{"compound": "lanthanum lutetium oxide LaLuO3", "space_group": "Pnma", "system": "(100) surface, d_slab = 8.8 Å", "method": "DFT (LDA)", "VBM depth below vacuum [eV]": 5.67}
{"compound": "platinum palladium sulfide PtPdS4", "system": "neutral Pd vacancy defect (Vac_Pd) in a sheet, supercell size: 36 atoms", "method": "DFT-PBEsol", "thickness excluding van der Waals radii [Å]": 3.478, "mean outward displacement of first-shell atoms from the defect site [Å]": -0.157, "maximum change in position of a host atom [Å]": 0.615}
{"compound": "strontium aluminum arsenide Sr3AlAs3", "space_group": "Cmce", "method": "DFT-r2SCAN", "a-axis lattice constant [Å]": 19.22, "cell length b [Å]": 6.597, "lattice constant c [Å]": 12.74, "experiment": "a = 19.149 Å (single crystal, 200 K, single-crystal X-ray diffraction, on the paper's own axes)"}
{"compound": "strontium calcium fluoride SrCa2F6", "space_group": "P-3m1", "method": "PW91", "remark": "doubtful: it includes the strain energy of another functional's geometry", "E_form [eV atom⁻¹]": -4.14}
{"compound": "rock-salt NbC", "system": "(001) surface, d_slab = 13.4 Å", "method": "SevenNet-0 (machine-learned potential)", "specific surface energy [J m-2]": 1.50, "experiment": "NbC (Fm-3m): mean surface energy = 2.35 J/m²"}
{"compound": "SnTiS3Se", "space_group": "P3m1", "system": "Ti-site vanadium, sublattice concentration 1/4", "method": "PBE+D3(BJ)", "substitution energy [eV]": 1.68}
{"compound": "LaSi2TaO8", "space_group": "I-4m2", "system": "(100) surface, d_slab = 10.3 Å", "method": "DFT-PBE", "VBM depth below vacuum [eV]": 6.96}
{"compound": "LiOH", "space_group": "P4/nmm", "system": "free-standing 2D crystal, 3-layer slab", "method": "DFT-PBE", "VBM depth below vacuum [eV]": 4.63}
{"compound": "Cu3Sn intermetallic", "space_group": "Pmmn", "system": "(100) surface, d_slab = 4.3 Å", "method": "DFT-PBE", "specific surface energy [J m-2]": 0.85}
{"compound": "cubic K2SiF6", "space_group": "Fm-3m", "system": "(110) surface, 11.4 Å film", "method": "r²SCAN+D4", "VBM depth below vacuum [eV]": 8.75}
{"compound": "scandium gallium nitride Sc4GaN5", "space_group": "C2/m", "method": "DFT-PBE", "hole effective mass (harmonic mean over directions) [m_0]": 0.444}
{"compound": "AlInN2", "space_group": "R-3m", "system": "(11-20) surface, 7.6 Å film", "method": "DFT-PBE", "workfunction [eV]": 4.43}
{"compound": "LaOI", "space_group": "P4/nmm", "method": "optB86b-vdW", "hole effective mass (harmonic mean over directions) [m_0]": 0.650}
{"compound": "HgCaOS", "space_group": "P63mc", "system": "(0001) biaxial strain ε∥ = +1.6%, ordered-cell indexing", "method": "DFT-PBEsol", "a-axis lattice constant [Å]": 3.895, "lattice constant c [Å]": 12.00}
{"compound": "W2Mo2Ge3Si5", "space_group": "Amm2", "system": "Sn substituting for W (next to 3 Ge and 7 Si), 16.7% Sn", "method": "DFT-r2SCAN", "a-axis lattice constant [Å]": 9.285, "cell length b [Å]": 4.659, "lattice constant c [Å]": 7.999, "average distance from the impurity site to the 10 nearest atoms [Å]": 2.776, "relative change in volume per atom [%]": 2.770}
{"compound": "niobium molybdenum telluride NbMoTe4", "space_group": "P-6m2", "system": "neutral Te vacancy defect (Vac_Te) (next to 3 Nb), 24 atoms per supercell, pure elements as reference", "method": "rVV10", "formation enthalpy [eV]": 1.78}